When LaRhF6 (R-3) is calculated with rev-vdW-DF2 (remark: doubtful: it relaxed to a cell whose proportions differ from the given one's by over 8%), the calculated energy band gap is 1.94 eV.

When Hf3C2 (R-3m) is calculated with HISS+SOC, the calculated energy band gap is 0.00 eV.

When NiW3B4 (Cm) (+1.8% shear strain between [100] and [010]) is calculated with r2SCAN+rVV10, the calculated energy band gap is 0.00 eV.

We ran HSE06 hybrid DFT on ordered Ga0.4In0.6As0.6Sb0.4 (Imm2) and found that its mean atomic volume is 28.6 Å³ per atom.

We ran HSE06 hybrid DFT on CaScCu2Ga2 (P-3m1) and found that its calculated energy band gap is 0.00 eV.

We ran r2SCAN meta-GGA on argutite (GeO2) (+1.5% shear strain between [001] and [100]) (remark: without LO-TO splitting) and found that its top zone-centre optical mode is 853 1/cm. Experiment gives unstrained GeO2 (rutile, P42/mnm) a highest zone-centre phonon of 870 cm⁻¹ (B2g Raman).

When 2H delafossite CuAlO2 (-3.6% biaxial strain in the (11-20) plane, other dimensions held) is calculated with r2SCAN meta-GGA, the lowest zone-center optical phonon frequency (negative if imaginary) is 45.02 1/cm, the mean electronic dielectric constant ε_∞ is 5.385 and the polarization-averaged long-wavelength refractive index is 2.321. As measured, unstrained CuAlO2 (R-3m) has an electronic permittivity of 5.1 (single crystal, in the basal plane, fit to refractive-index dispersion from interference fringes).

When Nb2Ta2CN3 (P3m1) (on the lattice of Nb2Mo2CN3) is calculated with PBEsol+DMFT, the largest persistent d-electron local moment in the paramagnet is 0.105 μ_B, the instantaneous d-shell moment (maximum over sites) is 1.640 μ_B and the effective mass enhancement is 1.055.

We ran DFT (PBEsol) on TaAu3Zn2 (P4/mmm) (on the lattice of TaCu3Zn2) and found that its 300 K lattice-scattering resistivity in the basal plane is 5.208 μΩ·cm, its c-axis resistivity due to electron-phonon scattering at 300 K is 10.51 μΩ·cm, its electron-phonon mass enhancement parameter λ is 0.299 and its average distance an electron travels between collisions at 300 K is 15.99 nm.

When ordered Zn0.5Hg0.5S (Pmn2_1) (+1.5% biaxial strain in the (001) plane) is calculated with HSE06 hybrid DFT, the calculated energy band gap is 1.51 eV.

When ScPtPd2 (P4/mmm) (at 10 GPa) is calculated with DFT-LDA, the average DOS within approximately ±0.2 eV of the Fermi level is 0.751 states/eV per atom and the mean Fermi speed is 3.608 10⁵ m/s.

When ZrS2 (Pca21) is calculated with r2SCAN meta-GGA, the ρ_calc is 4.253 g/cm^3, the mean nearest-neighbor separation is 2.540 Å, the a-axis length is 6.431 Å, the unit cell dimension b is 6.105 Å, the cell length c is 6.180 Å and the average distance from the Zr site to its 7 nearest neighbors is 2.633 Å. In experiments on ZrS2 (C6 (CdI2 type), P-3m1), the density is 3.87 g/cm³ (298 K).

We ran HSE06 hybrid DFT on Cs2PuCl6 (P-3m1) (+2.4% biaxial strain in the (11-20) plane, other dimensions held) and found that its magnetization M is 0.44 Bohr magnetons per atom.

When Pb6S5 (C2/m) (+1% biaxial strain in the (001) plane) is calculated with HISS, the mean atomic volume is 27.7 Å³ per atom.

When TiGe (Cmcm) is calculated with DFT (PBEsol), the average DOS within approximately ±0.4 eV of the Fermi level is 0.656 states/eV per atom and the ω_max(Γ) of the simulation cell is 320.3 1/cm.

We ran HSE06+BSE on Cs2TaOBrCl4 (I4mm) and found that its exciton binding energy (lowest direct state) is 1.616 eV.

We ran GFN1-xTB (tight binding) on InGa3P3Bi (R3m) and found that its elastic stiffness coefficient c44 is 24.00 GPa, its ν (Hill average) is 0.313, its longitudinal sound velocity v_l (polycrystalline) is 4.351 km/s, its transverse acoustic velocity v_T in polycrystalline form is 2.269 km/s and its Debye characteristic temperature from elastic data is 254.4 K.

We ran MACE-MPA-0 (machine-learned potential) on In2Al4N3As3 (P3m1) and found that its Voigt–Reuss–Hill shear modulus is 32.46 GPa, its polycrystalline Young's modulus (Hill) is 87.30 GPa, its elastic stiffness coefficient c11 is 123.5 GPa, its elastic stiffness coefficient c12 is 73.57 GPa, its elastic stiffness coefficient c13 is 70.86 GPa and its elastic stiffness coefficient c33 is 173.0 GPa.

We ran DFT (PBEsol) on K3ScCl6 (R-3) (+2.4% uniaxial strain along [0001]) and found that its lowest zone-center optical phonon frequency (negative if imaginary) is 55.91 1/cm.

When YTi2Mn3 (P4/mmm) is calculated with DFT (PBEsol) (remark: without LO-TO splitting), the top zone-centre optical mode is 248 1/cm.

When MoGeSi (I4mm) is calculated with DFT (PBEsol), the elastic stiffness coefficient c33 is 424.9 GPa, the elastic stiffness coefficient c44 is 175.1 GPa, the ν (Hill average) is 0.179, the longitudinal sound velocity v_l (polycrystalline) is 7.303 km/s, the transverse acoustic velocity v_T in polycrystalline form is 4.565 km/s and the Debye characteristic temperature from elastic data is 620.3 K.

When Be2SSe (I-42d) (at 15 GPa) is calculated with GLLB-SC, the calculated smallest direct gap is 3.970 eV.

We ran DFT-LDA on CaGe (Cmcm) (remark: without LO-TO splitting) and found that its top zone-centre optical mode is 230 1/cm.

When ordered Cd0.25Zn0.75Se0.25Te0.75 (Pmm2) is calculated with DFT (PBEsol), the transverse acoustic velocity v_T in polycrystalline form is 1.946 km/s and the Debye characteristic temperature from elastic data is 213.6 K.